Task: estimate the GGA-PBEsol result for K2Pt (Fm-3m).
Answer: crystallographic density D_x 4.368 g/cm3, average nearest-neighbor distance ⟨d_NN⟩ 3.231 Å, a-axis length 7.462 Å and average nearest-neighbor distance at the 8-coordinate Pt site 3.231 Å

Q: What does GGA-PBEsol give for Ta₃Mo (P4/mmm, tetragonal)?
A: The crystallographic density D_x is 15.62 g/cm3, the average nearest-neighbor distance ⟨d_NN⟩ is 2.804 Å, the a-axis length is 4.582 Å, the c lattice constant is 3.234 Å and the average nearest-neighbor distance at the 8-coordinate Ta site is 2.804 Å.

Q: What does GGA-PBEsol give for B1 lead telluride (biaxial ε_∥ = +1.5%, (001) plane)?
A: The crystallographic density D_x is 8.077 g/cm3, the average nearest-neighbor distance ⟨d_NN⟩ is 3.218 Å, the shortest Te–neighbor distance in the first coordination shell is 3.218 Å, the distance from tellurium to the furthest atom in its first coordination sphere is 3.270 Å and the out-of-plane strain normal to (001) is -0.114 %.
Experimentally, unstrained PbTe (Fm-3m) has a density of 8.16 g/cm³ (300 K).

Q: What does GGA-PBEsol give for ordered Sc₀.₅Ga₀.₅N (P4̄m2, tetragonal)?
A: The crystallographic density D_x is 4.633 g/cm3, the average nearest-neighbor distance ⟨d_NN⟩ is 2.005 Å, the a-axis length is 3.309 Å, the c lattice constant is 4.671 Å and the average nearest-neighbor distance at the 4-coordinate Ga site is 1.984 Å.

Task: estimate the GGA-PBEsol result for Pt₆ZnSn (Fm3̄m, cubic).
Answer: crystallographic density D_x 18.35 g/cm3, average nearest-neighbor distance ⟨d_NN⟩ 2.788 Å, a-axis length 7.886 Å, average bond length from Sn to its 12 closest atoms 2.788 Å and average bond length from Zn to its 12 closest atoms 2.788 Å

Task: estimate the GGA-PBEsol result for rock-salt HfC (Fm-3m).
Answer: crystallographic density D_x 12.92 g/cm3, average nearest-neighbor distance ⟨d_NN⟩ 2.305 Å, a-axis length 4.609 Å and average nearest-neighbor distance at the 6-coordinate Hf site 2.305 Å
In experiments on it, the density is 12.67 g/cm³ (rock salt, theoretical density) and a = 4.64 Å.

Task: estimate the GGA-PBEsol result for zinc-blende ZnS (F4̄3m, cubic).
Answer: crystallographic density D_x 4.226 g/cm3, average nearest-neighbor distance ⟨d_NN⟩ 2.317 Å, a-axis length 5.350 Å and average nearest-neighbor distance at the 4-coordinate Zn site 2.317 Å
Experiment gives it a density of 4.09 g/cm³ (β, 300 K) and a = 5.404 Å (sphalerite).

Q: What does GGA-PBEsol give for wurtzite zinc selenide?
A: The crystallographic density D_x is 5.369 g/cm3, the average nearest-neighbor distance ⟨d_NN⟩ is 2.437 Å, the a-axis length is 3.974 Å, the c lattice constant is 6.530 Å and the average nearest-neighbor distance at the 4-coordinate Se site is 2.439 Å.
Experimentally, it has a density of 5.26 g/cm³ (wurtzite, 300 K) and a = 4, c = 6.54 Å (hexagonal).

Task: estimate the GGA-PBEsol result for AlPb (P4/mmm, tetragonal).
Answer: crystallographic density D_x 8.059 g/cm3, average nearest-neighbor distance ⟨d_NN⟩ 3.191 Å, average bond length from Pb to its 12 closest atoms 3.252 Å and average bond length from Al to its 12 closest atoms 3.252 Å

Task: estimate the GGA-PBEsol result for L12 zirconium trialuminide.
Answer: crystallographic density D_x 4.244 g/cm3, average nearest-neighbor distance ⟨d_NN⟩ 2.877 Å, a-axis length 4.069 Å and average nearest-neighbor distance at the 12-coordinate Zr site 2.877 Å
As measured, it has a = 4.08 Å (L1_2). As measured, ZrAl3 (tetragonal, I4/mmm) has a density of 4.1 g/cm³.

Q: What does r²SCAN give for palladium sulfide (P4₂/mmc, tetragonal)?
A: The crystallographic density D_x is 6.103 g/cm3, the average nearest-neighbor distance ⟨d_NN⟩ is 2.330 Å, the a-axis length is 3.497 Å, the c lattice constant is 6.163 Å and the average nearest-neighbor distance at the 4-coordinate Pd site is 2.330 Å.
When PdS (tetragonal, P42/m) is measured, the density is 6.728 g/cm³ (single crystal).

Q: What does GGA-PBEsol give for Hf₂CP (P3̄m1, trigonal)?
A: The crystallographic density D_x is 11.22 g/cm3, the average nearest-neighbor distance ⟨d_NN⟩ is 2.392 Å, the a-axis length is 3.365 Å, the c lattice constant is 6.039 Å and the average nearest-neighbor distance at the 6-coordinate P site is 2.622 Å.

Task: estimate the GGA-PBEsol result for ordered K₁.₇₅Na₀.₂₅O (P4̄3m, cubic).
Answer: crystallographic density D_x 2.436 g/cm3, average nearest-neighbor distance ⟨d_NN⟩ 2.692 Å, a-axis length 6.264 Å, average bond length from Na to its 4 closest atoms 2.650 Å and average bond length from K to its 4 closest atoms 2.722 Å

Task: estimate the GGA-PBEsol result for boron nitride (F4̄3m, cubic) (biaxial ε_∥ = -0.5%, (001) plane).
Answer: crystallographic density D_x 3.539 g/cm3, average nearest-neighbor distance ⟨d_NN⟩ 1.558 Å, shortest N–neighbor distance in the first coordination shell 1.558 Å, distance from nitrogen to the furthest atom in its first coordination sphere 1.558 Å and out-of-plane strain normal to (001) 0.230 %
In the lab, unstrained BN (zincblende, F-43m) shows a density of 3.45 g/cm³ (experimental, not X-ray).

Task: estimate the GGA-PBEsol result for Ga3N2As (I-4m2).
Answer: crystallographic density D_x 5.938 g/cm3, average nearest-neighbor distance ⟨d_NN⟩ 2.067 Å, a-axis length 3.464 Å, c lattice constant 14.55 Å and average nearest-neighbor distance at the 4-coordinate N site 2.012 Å

Task: estimate the r²SCAN result for zinc-blende copper(I) iodide.
Answer: crystallographic density D_x 5.798 g/cm3, average nearest-neighbor distance ⟨d_NN⟩ 2.607 Å, a-axis length 6.020 Å and average nearest-neighbor distance at the 4-coordinate I site 2.607 Å
In the lab, CuI (F-43m) shows a density of 5.68 g/cm³ (marshite, cubic, specific gravity) and a = 6.04 Å (zincblende (B3), 298 K).

Task: estimate the GGA-PBEsol result for wulfenite (lead molybdate).
Answer: crystallographic density D_x 6.917 g/cm3, average nearest-neighbor distance ⟨d_NN⟩ 1.915 Å, a-axis length 5.429 Å, c lattice constant 11.96 Å and average bond length from Pb to its 8 closest atoms 2.603 Å
Measurements on PbMoO4 (I41/a) find a density of 6.8 g/cm³ (wulfenite, specific gravity) and a = 5.434, c = 12.107 Å (diffraction).

Q: What does GGA-PBEsol give for ordered AlP₀.₇₅As₀.₂₅ (P4̄m2, tetragonal)?
A: The crystallographic density D_x is 2.718 g/cm3, the average nearest-neighbor distance ⟨d_NN⟩ is 2.384 Å, the a-axis length is 3.908 Å, the c lattice constant is 11.03 Å and the average nearest-neighbor distance at the 4-coordinate Al site is 2.392 Å.

Q: What does GGA-PBEsol give for calcium molybdate (I4₁/amd, tetragonal)?
A: The crystallographic density D_x is 3.749 g/cm3, the average nearest-neighbor distance ⟨d_NN⟩ is 1.865 Å, the a-axis length is 7.348 Å, the c lattice constant is 6.564 Å and the average nearest-neighbor distance at the 4-coordinate Mo site is 1.769 Å.
In the lab, CaMoO4 (scheelite, I41/a) shows a density of 4.28 g/cm³.

Task: estimate the GGA-PBEsol result for NiAs-type nickel(II) telluride (P6₃/mmc, hexagonal).
Answer: crystallographic density D_x 8.743 g/cm3, average nearest-neighbor distance ⟨d_NN⟩ 2.610 Å, a-axis length 3.974 Å, c lattice constant 5.173 Å and average nearest-neighbor distance at the 6-coordinate Ni site 2.618 Å
Experiment gives it a density of 8.5 g/cm³ (NiAs type, X-ray density, X-ray powder diffraction) and a = 3.957, c = 5.354 Å (NiAs type).

Task: estimate the rev-vdW-DF2 result for C (Fd-3m).
Answer: crystallographic density D_x 3.500 g/cm3, average nearest-neighbor distance ⟨d_NN⟩ 1.547 Å, a-axis length 3.572 Å and shortest C–X distance (X any atom) 1.547 Å
Experimentally, it has a density of 3.515 g/cm³ (diamond, 293 K) and a = 3.567 Å (diamond, 300 K).

Task: estimate the GGA-PBEsol result for cadmium telluride (biaxial ε_∥ = +1.5%, (001) plane).
Answer: crystallographic density D_x 5.749 g/cm3, average nearest-neighbor distance ⟨d_NN⟩ 2.825 Å, shortest Te–neighbor distance in the first coordination shell 2.825 Å, distance from tellurium to the furthest atom in its first coordination sphere 2.825 Å and out-of-plane strain normal to (001) -2.050 %
When unstrained CdTe (cubic, F-43m) is measured, the density is 5.85 g/cm³.

Task: estimate the r²SCAN result for K2PdBr4 (P4/mmm).
Answer: crystallographic density D_x 3.516 g/cm3, average nearest-neighbor distance ⟨d_NN⟩ 2.729 Å, a-axis length 7.446 Å, c lattice constant 4.295 Å and d_avg (Br site to first-shell neighbours) 2.460 Å
When K2PdBr4 (P4/mmm) is measured, the density is 3.559 g/cm³ and a = 7.403, c = 4.293 Å.

Task: estimate the GGA-PBEsol result for GaScIn₂N₄ (R3̄m, rhombohedral).
Answer: crystallographic density D_x 7.255 g/cm3, average nearest-neighbor distance ⟨d_NN⟩ 2.228 Å, a-axis length 3.198 Å, c lattice constant 31.05 Å and average nearest-neighbor distance at the 6-coordinate Ga site 2.182 Å